Crystal; Space group; System; experimental value; Method; Remark; Result
FePt₃Ni₂; Cmmm, #65; -; -; SevenNet-0 (machine-learned potential); -; lowest optical phonon at the zone centre (negative if imaginary) 76.69 cm⁻¹
Mg₂CdZnS₄; P3m1, #156; (0001)-plane biaxial strain: -1.2%; -; DSH; -; theoretical smallest direct gap 3.684 eV
wurtzite HgS; P63mc; -; HgS (phase not stated): band gap 2.0 eV (pigment vermilion); HSE06+D3(BJ); -; theoretical band gap 0.53 eV
ilmenite CdSnO₃; -; uniaxial [1-100] strain of +2.4%, laterally clamped; -; r²SCAN; -; electron effective mass 0.19 electron masses
SrBi2O6; P-31m; at 7.5 GPa; SrBi2O6 (P-31m) at ambient pressure: a = 5.541, c = 5.34 Å (diffraction); r²SCAN; -; "lattice constant a 5.528 Å; lattice constant c 5.033 Å; density 7.499 g/cm³; mean distance to the nearest neighbour 2.136 Å; mean distance from the Sr site to its 6 nearest neighbours 2.463 Å"
Ce2MnIr2; C2/m; -; -; GGA-PBEsol; -; "density 12.19 g/cm³; mean distance to the nearest neighbour 2.678 Å; lattice constant a 7.103 Å; lattice constant b 8.061 Å; lattice constant c 7.093 Å; β of the conventional cell 105.1 °"
WMoO₆; R3m, #160; (0001)-plane biaxial strain: -1%; -; HSE06+BSE; -; "binding energy of the lowest direct exciton 0.559 eV; refractive index at 589 nm with excitons 2.429"
TaNiGa; P-62m; -; -; HSE; doubtful: it includes the strain energy of another functional's geometry; energy relative to the F-43m structure 25.21 meV/atom